First-principles data

Cs3SO4F in P-43m, no. 215, neutral O vacancy defect, 36 atoms per supercell / HSE06 / calculated widest DOS gap near the Fermi level E_F: 4.880 eV / calculated E_gap (HOMO-LUMO): 4.880 eV
In3SbTe6 in P21/m, no. 11 / HSE06+D3(BJ) / calculated widest DOS gap near the Fermi level E_F: 0.376 eV / calculated E_gap (HOMO-LUMO): 0.376 eV
ε-silver vanadium oxide, S-on-O substitution (site 2 of 6), with 9.09% sulfur / LDA / calculated widest DOS gap near the Fermi level E_F: 0.541 eV / calculated E_gap (HOMO-LUMO): 0.541 eV; vs measured: Ag2V4O11 (C2/m): band gap 2.0 eV (nanostructure, diffuse reflectance)
Tl2Cr2PbO8 in R-3m, no. 166, Sn-on-Cr substitution, substituted fraction x = 1/4 / revPBE0 / calculated widest DOS gap near the Fermi level E_F: 3.074 eV / calculated E_gap (HOMO-LUMO): 3.074 eV